{"compound": "W2SSeTe2", "space_group": "P3m1", "method": "r2SCAN+rVV10", "calculated width of the largest electronic gap close to EF [eV]": 0.596, "calculated occupied-unoccupied gap [eV]": 0.596}
{"compound": "ordered Ga₀.₂₅Al₀.₇₅N", "space_group": "P-42m, tetragonal", "system": "ε_biaxial = -3%, strain plane (001)", "experimental value": "Ga0.25Al0.75N (alloy, wurtzite, P63mc): band gap 5.25 eV (film, 300 K, deep-UV photoluminescence)", "method": "PBE0@PBE", "calculated width of the largest electronic gap close to EF [eV]": 5.122, "calculated occupied-unoccupied gap [eV]": 5.122}
{"compound": "B1 BaSe", "system": "neutral Seᵢ, simulation box of 32 atoms", "experimental value": "undoped BaSe (Fm-3m): band gap 3.6 eV", "method": "HSE03", "calculated width of the largest electronic gap close to EF [eV]": 2.301, "calculated occupied-unoccupied gap [eV]": 2.301}
{"compound": "Li₂ZrTeO₆", "space_group": "R3, rhombohedral", "system": "Nb_Te, 1 of 4 replaced", "experimental value": "undoped Li2ZrTeO6 (R3): band gap 4.06 eV", "method": "DFT-HSE06", "calculated width of the largest electronic gap close to EF [eV]": 3.871, "calculated occupied-unoccupied gap [eV]": 0.487, "total spin moment ms of the cell [μB]": 1, "highest spin moment of any atom [μB]": 0.257}
{"compound": "wurtzite GaN", "experimental value": "band gap 3.4 eV (wurtzite, optical)", "method": "HSE06@PBE", "calculated width of the largest electronic gap close to EF [eV]": 3.215, "calculated occupied-unoccupied gap [eV]": 3.215}
{"compound": "HfSiO4", "space_group": "F-43m", "system": "neutral Si-on-Hf antisite, 24-atom cell", "experimental value": "undoped HfSiO4 (amorphous): band gap 6.0 eV", "method": "DFT-PBE", "calculated width of the largest electronic gap close to EF [eV]": 4.376, "calculated occupied-unoccupied gap [eV]": 4.376}
{"compound": "MoSSe", "space_group": "P-6m2, hexagonal", "system": "Te_S, 1 of 8 replaced", "experimental value": "MoSSe (Janus 1H monolayer, P3m1): optical gap 1.75 eV (monolayer, 77 K, photoluminescence)", "method": "PBE0@PBE", "calculated width of the largest electronic gap close to EF [eV]": 1.778, "calculated occupied-unoccupied gap [eV]": 1.778}
{"compound": "argutite (GeO₂)", "experimental value": "band gap 4.68 eV (rutile)", "method": "PBE+SOC", "calculated width of the largest electronic gap close to EF [eV]": 1.587, "calculated occupied-unoccupied gap [eV]": 1.587}
{"compound": "ThCl₄", "space_group": "I4₁/amd, tetragonal", "system": "neutral V_Th, simulation box of 30 atoms", "method": "HSEsol", "remark": "doubtful: the cell, or its vacuum, may be too small for this result", "calculated width of the largest electronic gap close to EF [eV]": 3.178, "calculated occupied-unoccupied gap [eV]": 3.178}
{"compound": "ordered In₀.₅Ga₀.₅S", "space_group": "P-3m1, trigonal", "method": "HSEsol", "calculated width of the largest electronic gap close to EF [eV]": 1.820, "calculated occupied-unoccupied gap [eV]": 1.820}
{"compound": "InGaAl₄N₆", "space_group": "Cm, monoclinic", "method": "TASK", "calculated width of the largest electronic gap close to EF [eV]": 3.415, "calculated occupied-unoccupied gap [eV]": 3.415}
{"compound": "ordered AlAs₀.₅P₀.₅", "space_group": "P3m1, trigonal", "method": "DFT-HSE06", "calculated width of the largest electronic gap close to EF [eV]": 2.580, "calculated occupied-unoccupied gap [eV]": 2.580}
{"compound": "MgCdZn₂S₄", "space_group": "P3m1, trigonal", "system": "neutral Sᵢ, (0001)-oriented, in-plane biaxial strain of +1.5%, supercell size 32 atoms", "method": "HSE06@PBE", "calculated width of the largest electronic gap close to EF [eV]": 2.276, "calculated occupied-unoccupied gap [eV]": 2.276}
{"compound": "TiPtSi", "space_group": "F-43m", "system": "Mn substituting for Ti, 25% Mn", "method": "DFT-HSE06", "calculated width of the largest electronic gap close to EF [eV]": 0.305, "calculated occupied-unoccupied gap [eV]": 0.000, "total spin moment ms of the cell [μB]": 3, "highest spin moment of any atom [μB]": 4.066}
{"compound": "NaLiBa₂As₂", "space_group": "P-62m, hexagonal", "system": "Sb_As (next to 6 Ba and 3 Na), 1 of 12 replaced", "method": "rev-vdW-DF2", "calculated width of the largest electronic gap close to EF [eV]": 0.645, "calculated occupied-unoccupied gap [eV]": 0.645}
{"compound": "InAlN2", "space_group": "P3m1", "experimental value": "Al0.5In0.5N (alloy, wurtzite, P63mc): optical gap 2.56 eV (film, sputtered on sapphire, degenerate n-type 10^20-10^21 cm-3, Burstein-Moss shifted)", "method": "revTPSS", "calculated width of the largest electronic gap close to EF [eV]": 0.549, "calculated occupied-unoccupied gap [eV]": 0.549}